Simulation summary

When ZrSiS (zirconium silicon sulfide) (space group P4/nmm) is calculated with r²SCAN, the volume is 17.1 Å³ per atom. In experiments on ZrSiS (P4/nmm), the volume is 16.95 Å³/atom (diffraction).
We ran rev-vdW-DF2 on ZnSbAs (space group R3m) and found that its volume is 22.3 Å³ per atom.
We ran r2SCAN+U on Mg5CuO6 (space group C2/m) and found that its volume is 9.3 Å³ per atom.
When PaYBa2O6 (space group Fm-3m) is calculated with r²SCAN, the volume is 17.0 Å³ per atom.